## Mn3Pt in P-4m2
r2SCAN results
V/N: 14.6 Å3/atom
experiment: Mn3Pt (Pm-3m): volume 14.08 Å³/atom (diffraction)

## BiSb2Te3 in No. 164
r2SCAN results
V/N: 34.6 Å3/atom

## Al31Ge16BiS16 in No. 3
r2SCANh results
V/N: 22.1 Å3/atom

## ScCoSi3 in No. 65
r2SCAN results
V/N: 15.1 Å3/atom

## Y2Cd3Si in No. 26
r2SCAN results
V/N: 23.1 Å3/atom

## Ag2HgSnSeS3 in No. 7
HSE06 results
V/N: 25.8 Å3/atom

## SrZn2O3 in Immm
r2SCAN results
V/N: 12.3 Å3/atom

## HfZr3N in Pmn21
r2SCAN results
V/N: 19.2 Å3/atom

## Tl5Nb2S4Br9 in No. 71
r2SCAN+rVV10 results
V/N: 28.6 Å3/atom

## BaTa6O16 in No. 38
r2SCAN results
V/N: 13.1 Å3/atom

## Fe6SnGe in P4/mmm
r2SCAN results
V/N: 13.1 Å3/atom

## Ca4Cu3Al in No. 8
r2SCAN results
V/N: 25.0 Å3/atom

## RbSmGeSe4 in P212121
r2SCAN+rVV10 results
V/N: 29.8 Å3/atom
experiment: volume 29.92 Å³/atom (298 K, diffraction)

## Sc3Zr4N8 in No. 12
r2SCAN results
V/N: 12.4 Å3/atom

## ScIn24Al7N32 in No. 1
r2SCANh results
V/N: 14.2 Å3/atom

## Ir32PdIn15B32 in No. 12
r2SCAN results
V/N: 12.6 Å3/atom

## ordered Mg0.9375Zn0.0625Hf3N in No. 42
r2SCAN results
V/N: 17.6 Å3/atom

## Hf8C2N3 in No. 12
r2SCAN results
V/N: 14.6 Å3/atom

## LaNiAsH in P4/nmm
r2SCAN results
V/N: 16.2 Å3/atom

## BiAl(BO3)2 in No. 5
r2SCAN results
V/N: 13.5 Å3/atom

## Sr2Ca2P3 in No. 12
r2SCAN+rVV10 results
V/N: 27.2 Å3/atom

## spinel cadmium aluminum selenide
r2SCAN results
V/N: 22.9 Å3/atom
experiment: CdAl2Se4 (I-4): volume 25.20 Å³/atom (diffraction)

## HfTi2C2 in No. 15
r2SCAN results
V/N: 13.0 Å3/atom

## rhombohedral bismuth ferrite
r2SCAN+U+rVV10 results
V/N: 12.3 Å3/atom
experiment: volume 12.46 Å³/atom (298 K, diffraction)